[r2SCAN] TiTa₃Co₇Cu (space group #156): electronic density of states near the Fermi level (within about 0.4 eV) = 1.071 states/eV per atom, spin polarisation in the vicinity of the Fermi level = -3.95 %, maximum spin magnetic moment on a single atom = 1.542 Bohr magnetons
[PBEsol] Ba₂Lu₂O₅ (space group #46), -0.75% biaxial strain in the (100) plane: volume per atom = 17.3 Å³ per atom
[rVV10] CH₈N₄O₄Se (space group #2) (remark: doubtful): harmonic average of the effective mass of holes over crystal directions = 4.212 m₀
[PBEsol] Re₃Fe₃Ga₂ (space group #47): optical constant n at 589 nm = 3.686, optical constant n at 193 nm = 1.704
[SCAN+rVV10] RbScSSe (space group #160): harmonic average of the effective mass of holes over crystal directions = 0.471 m₀
[r2SCAN] Sn₂Te₅ (space group #12): electron effective mass = 0.19 m₀
[rVV10] C8H14O6Se2 (space group P-1) (remark: doubtful): electron effective mass = 1.76 m₀
[HSE06] W3CAs (space group Cmcm): electronic density of states near the Fermi level (within about 0.2 eV) = 0.497 states/eV per atom
[PBEsol] NbMo₇ (space group #123), at 5 GPa: electronic density of states near the Fermi level (within about 0.2 eV) = 0.540 states/eV per atom
[rVV10] C16H11ClO (space group P1): volume per atom = 9.9 Å³ per atom [experiment: volume 10.22 Å³/atom (100 K, diffraction)]
[PBEsol] Cu2HgSc2S5 (space group Cm): electron effective mass = 0.43 m₀
[LDA] Mn2PdNiSb2 (space group R3m), -1% biaxial strain in the (0001) plane: net spin moment = 1.33 μB per atom
[PET-OMat-S (machine-learned potential)] Bi₂Te₃ (space group #43), +2% biaxial strain in the (100) plane (remark: doubtful: it relaxed to a cell whose proportions differ from the given one's by over 8%): volume per atom = 40.2 Å³ per atom [experiment: unstrained Bi2Te3 (R-3m): volume 33.95 Å³/atom (diffraction)]
[PBEsol+D3(BJ)] wurtzite AlN (space group P63mc), +3% shear strain between [1-100] and [11-20]: calculated E_gap = 4.20 eV [experiment: unstrained AlN (2H, P63mc): band gap 6.2 eV (300 K)]
[r2SCAN] Cr₃Ga (space group #223): volume per atom = 11.7 Å³ per atom [experiment: volume 12.58 Å³/atom (diffraction)]
[r2SCAN+rVV10] GePb₈C₃ (space group #156), -1% biaxial strain in the (0001) plane: ε_⊥ (normal to the (0001) plane) = 0.343 %
[PBEsol+DMFT] ZrCo₂Sb₂ (space group #164), at 1.5 GPa: calculated E_gap = 0.00 eV
[PBEsol+DMFT] RbCrVCl6 (space group P-31c), +1.5% biaxial strain in the (0001) plane: calculated E_gap = 2.51 eV
[MACE-MPA-0 (machine-learned potential)] Pd5PbGe (space group P4/mmm): lowest optical phonon frequency at Γ (imaginary shown as negative) = 67.46 cm-1
[r2SCAN] CoNi₂Ge (space group #123), on the lattice of CoNi2Sn: net spin moment = 0.66 μB per atom
[PBEsol] anti-ReO3 Cu₃N, -0.8% biaxial strain in the (110) plane: calculated E_gap = 0.00 eV [experiment: unstrained Cu3N (anti-ReO3, Pm-3m): optical gap 1.92 eV (UV-vis absorption)]
[PBEsol] AuCu3-type UPb3 (space group Pm-3m) (remark: not the ground state): bulk modulus K = 64 GPa
[r2SCAN+SOC] Ba₂SrIrO₆ (space group #225): net spin moment = 0.28 μB per atom
[TM] Al₄Se₃S₂ (space group #12), on the lattice of In4Se3S2: calculated E_gap = 0.00 eV